{"compound": "AuZnIn", "space_group": "F-43m", "method": "r²SCAN", "calculated band gap [eV]": 0.00}
{"compound": "FeCa2BaO5", "space_group": "#71", "method": "r²SCAN", "calculated band gap [eV]": 0.00}
{"compound": "Ta2K3PO9", "space_group": "#164", "method": "DSH+SOC", "calculated band gap [eV]": 4.87}
{"compound": "Ca2C4N4SeS3", "space_group": "#1", "method": "r²SCAN", "calculated band gap [eV]": 3.66}
{"compound": "ScSbF6", "space_group": "#12", "system": "in the unit cell of InSbF6", "method": "r2SCAN50", "calculated band gap [eV]": 8.67}
{"compound": "Bi3GaAl2Rb3H3", "space_group": "#146", "method": "r²SCAN", "calculated band gap [eV]": 0.64}
{"compound": "CaZn3Te4", "space_group": "Pm", "method": "r²SCAN", "calculated band gap [eV]": 1.47}
{"compound": "Sn2CdZnP2As2", "space_group": "#5", "method": "HSE", "calculated band gap [eV]": 0.88}
{"compound": "Ag3AsO4", "space_group": "#218", "system": "+1% equibiaxial strain in (001)", "method": "LDA", "calculated band gap [eV]": 0.00, "experiment": "unstrained Ag3AsO4 (P-43n): band gap 1.6 eV (powder)"}
{"compound": "PtAgNaCl6", "space_group": "#149", "method": "HSE", "calculated band gap [eV]": 2.55}
{"compound": "PbAgSeI", "space_group": "#160", "method": "HSE", "calculated band gap [eV]": 1.87}
{"compound": "CuAg5", "space_group": "#47", "method": "GAM", "calculated band gap [eV]": 0.00}
{"compound": "TaVGa2", "space_group": "Amm2", "system": "+1.6% biaxial strain in the (001) plane", "method": "HSE", "calculated band gap [eV]": 0.00}
{"compound": "wurtzite AlAs", "space_group": "#186", "system": "uniaxial [0001] strain of +2.4%, laterally clamped", "method": "GW (G0W0 from HSE06)", "calculated band gap [eV]": 2.55, "experiment": "unstrained AlAs (zincblende, F-43m): band gap 2.15 eV (300 K, indirect)"}
{"compound": "CdGaSn2", "space_group": "P4/mmm", "method": "GGA-PBEsol", "calculated band gap [eV]": 0.00}
{"compound": "SnLi2Br6", "space_group": "#148", "system": "P = 4 GPa", "method": "LDA", "calculated band gap [eV]": 1.92}
{"compound": "LiNbO3-type TiMgO3", "method": "HSE", "calculated band gap [eV]": 5.11, "experiment": "TiMgO3 (geikielite, R-3): band gap 3.7 eV"}
{"compound": "ZrHfSi2O8", "space_group": "#82", "system": "+2.4% equibiaxial strain in (001), other strain components zero", "method": "HSE", "calculated band gap [eV]": 5.82}
{"compound": "L12 TiPt3", "space_group": "Pm-3m", "system": "-2% uniaxial strain along [111]", "method": "WC", "calculated band gap [eV]": 0.00}
{"compound": "FeB2O4", "space_group": "#15", "method": "PBEsol+DMFT", "remark": "not the ground state", "calculated band gap [eV]": 4.33}
{"compound": "GaIn3ScN5", "space_group": "#160", "system": "-1.5% equibiaxial strain in (0001)", "method": "HISS", "calculated band gap [eV]": 2.22}
{"compound": "NaMgP", "space_group": "P-6m2", "method": "r²SCAN", "calculated band gap [eV]": 0.86}
{"compound": "GaAl3N4", "space_group": "P-43m", "system": "+1.5% biaxial strain in the (111) plane, other dimensions held", "method": "HSE", "calculated band gap [eV]": 4.51, "experiment": "GaAl3N4 (alloy, P63mc): band gap 5.2 eV (film, doped, 295 K, photoluminescence)"}
{"compound": "Ni2Si", "space_group": "#189", "method": "MS2", "calculated band gap [eV]": 0.00, "experiment": "Ni2Si (Pnma): band gap 0 eV (metallic, no gap)"}
{"compound": "CrMnB2", "space_group": "#38", "method": "r²SCAN", "calculated band gap [eV]": 0.00}
{"compound": "AlV", "space_group": "#65", "method": "SCAN+rVV10", "calculated band gap [eV]": 0.00}
{"compound": "HgBe3S3Se", "space_group": "R3m", "method": "LDA", "calculated band gap [eV]": 1.26}
{"compound": "CdMgO2", "space_group": "#166", "method": "vdW-DF-cx", "calculated band gap [eV]": 1.35}
{"compound": "SiN2", "space_group": "Pa-3", "method": "HSE", "calculated band gap [eV]": 6.75}
{"compound": "CuLaO2", "space_group": "#194", "system": "-0.5% equibiaxial strain in (0001)", "method": "SCAN", "calculated band gap [eV]": 2.88}
{"compound": "AlGaN2", "space_group": "#166", "method": "TASK", "calculated band gap [eV]": 3.90}
{"compound": "InPdAu2Sb", "space_group": "#156", "method": "HSE", "calculated band gap [eV]": 0.00}